Calculated properties

[HSE] Ni3Mg5O8 [R-3m]: calculated max. energy gap near EF = 4.926 eV, calculated HOMO-LUMO energy gap ΔEHL = 4.926 eV, maximum local spin moment = 1.698 Bohr magnetons
[HSE] ordered In0.75Ga0.25P [R3m], Tl_In (site 2 of 6), 1 in every 18 substituted: calculated max. energy gap near EF = 1.223 eV, calculated HOMO-LUMO energy gap ΔEHL = 1.223 eV; vs experiment: In0.75Ga0.25P (P63mc): band gap = 1.6 eV (nanostructure, 10 K, photoluminescence assigned to band-to-band emission)
[HSE] SnAl2ZnN4 [Pm], In_Sn, 1 in every 4 substituted: calculated max. energy gap near EF = 1.288 eV, calculated HOMO-LUMO energy gap ΔEHL = 0.789 eV, net spin magnetic moment per cell = 1 Bohr magnetons, maximum local spin moment = 0.458 Bohr magnetons
[DD-RSH-CAM] In2Ba3P4 [C2/c], As_P (site 1 of 2), 1 in every 16 substituted: calculated max. energy gap near EF = 1.872 eV, calculated HOMO-LUMO energy gap ΔEHL = 1.872 eV
[rMS-RPBEl] Al5GaIn2N8 [Cm], Y_In (site 1 of 2), 1 in every 4 substituted: calculated max. energy gap near EF = 2.326 eV, calculated HOMO-LUMO energy gap ΔEHL = 2.326 eV
[r2SCANh] ZnCd2MgO4 [Cm], N_O (site 6 of 8), 6.25% N doping: calculated max. energy gap near EF = 1.547 eV, calculated HOMO-LUMO energy gap ΔEHL = 1.547 eV, net spin magnetic moment per cell = 1 Bohr magnetons, maximum local spin moment = 0.679 Bohr magnetons
[HISS] KScTl2I6 [R3], Br substituting for I (site 1 of 2), 1 in 18: calculated max. energy gap near EF = 3.765 eV, calculated HOMO-LUMO energy gap ΔEHL = 3.765 eV
[r2SCAN+D3(BJ)] GeNO2 [Pm], neutral Ge vacancy (site 1 of 2), 32-atom cell (remark: doubtful: the cell isn't fully relaxed): calculated max. energy gap near EF = 1.811 eV, calculated HOMO-LUMO energy gap ΔEHL = 1.614 eV